DFT results

With PBE+D4, we obtain for ordered Hg₀.₂₅Zn₀.₇₅S₀.₅Se₀.₅ [P3m1] a Debye temperature from elastic wave velocities of 241.3 K. With MACE-MPA-0 (machine-learned potential), we obtain for CrSi₂ [I4/mmm] a Debye temperature from elastic wave velocities of 772.9 K. As measured, CrSi2 (P6222) has a Debye temperature of 793 K (single crystal, from elastic constants, from the single-crystal elastic constants of Nakamura). Calculations on TiTaCN [P4/mmm] with GGA-PBE yield a Debye temperature from elastic wave velocities of 660.5 K. With DFT-LDA, we obtain for ordered KCaAs₀.₅P₀.₅ [P4mm] a Debye temperature from elastic wave velocities of 234.7 K. With GGA-PBE, we obtain for R8 Si (remark: doubtful) a Debye temperature from elastic wave velocities of 608.9 K. In experiments on Si (diamond, Fd-3m), the Debye temperature is 645 K (300 K). With GGA-PBEsol, we obtain for Ni a Debye temperature from elastic wave velocities of 513.1 K. In the lab, it shows a Debye temperature of 450 K (face-centered cubic, calorimetric, low-temperature specific heat). With GGA-PBEsol, we obtain for ScNiZn [Cmcm] a Debye temperature from elastic wave velocities of 398.6 K. Calculations on TaAs [P63/mmc] with PET-OMat-S (machine-learned potential) yield a Debye temperature from elastic wave velocities of 366.3 K. Calculations on ordered Hf₀.₅Zr₀.₅N [P4/mmm] with GGA-PBE yield a Debye temperature from elastic wave velocities of 559.0 K. With MACE-MPA-0 (machine-learned potential), we obtain for AgTiS₂ [C2/m] a Debye temperature from elastic wave velocities of 294.1 K. Calculations on 4H-Ag [P6₃/mmc] with GGA-PBEsol yield a Debye temperature from elastic wave velocities of 234.6 K. In experiments on Ag (fcc, Fm-3m), the Debye temperature is 220 K. With GGA-PBEsol, we obtain for KTlBr₂ [P3̄m1] a Debye temperature from elastic wave velocities of 123.7 K. Calculations on In₂GaP₃ [I4̄m2] with GGA-PBE yield a Debye temperature from elastic wave velocities of 325.3 K. Calculations on Ta₂PSbS₂ [Cm] with AM05 yield a Debye temperature from elastic wave velocities of 273.3 K. Calculations on ScAlO3 [P63/mmc] with GGA-PBEsol yield a Debye temperature from elastic wave velocities of 794.1 K. Calculations on ordered Cs₀.₅Rb₀.₅H [P4/mmm] with GGA-PBE yield a Debye temperature from elastic wave velocities of 166.3 K. Calculations on K2Na3I5 [I4/mmm] with GGA-PBEsol yield a Debye temperature from elastic wave velocities of 144.4 K. With PET-OMat-S (machine-learned potential), we obtain for ordered GaP₀.₆As₀.₄ [Cm] a Debye temperature from elastic wave velocities of 370.3 K. Calculations on HfTaC₂ [P4/mmm] with GGA-PBEsol yield a Debye temperature from elastic wave velocities of 577.6 K. Calculations on In2Ga3P5 [C2] with SevenNet-l3i5 (machine-learned potential) yield a Debye temperature from elastic wave velocities of 344.1 K. Calculations on CdZn [P-6m2] with GGA-PBE yield a Debye temperature from elastic wave velocities of 145.6 K. Calculations on MgCd2ZnS4 [I-4] with GGA-PBE yield a Debye temperature from elastic wave velocities of 271.1 K. With GGA-PBEsol, we obtain for α-Sr₃P₂O₈ [R3̄m] a Debye temperature from elastic wave velocities of 457.7 K. Calculations on ScTaO4 [I-4m2] with DFT-LDA yield a Debye temperature from elastic wave velocities of 430.5 K. Calculations on GaAlP2 [P3m1] with GGA-PBEsol yield a Debye temperature from elastic wave velocities of 466.2 K. With r2SCAN+rVV10, we obtain for β-CoAl (cell parameters taken from CoFe) a Debye temperature from elastic wave velocities of 631.0 K. Measurements on unstrained CoAl (Pm-3m) find a Debye temperature of 630 K (calorimetric, adiabatic low-temperature calorimetry). With r2SCAN meta-GGA, we obtain for SnSi₅ [P3m1] a Debye temperature from elastic wave velocities of 492.7 K. With GGA-PBE, we obtain for ScGaAl₂O₆ [R3] a Debye temperature from elastic wave velocities of 733.2 K. Calculations on Ge₂Si [P3m1] with GGA-PBE yield a Debye temperature from elastic wave velocities of 410.8 K. Calculations on BeZnTe2 [P3m1] with GGA-PBEsol yield a Debye temperature from elastic wave velocities of 263.9 K. Calculations on Ba3GeSe4 [P4/mmm] with GGA-PBEsol yield a Debye temperature from elastic wave velocities of 220.1 K. With PBEsol+D3(BJ), we obtain for Ga₃NPAs [Imm2] a Debye temperature from elastic wave velocities of 402.9 K.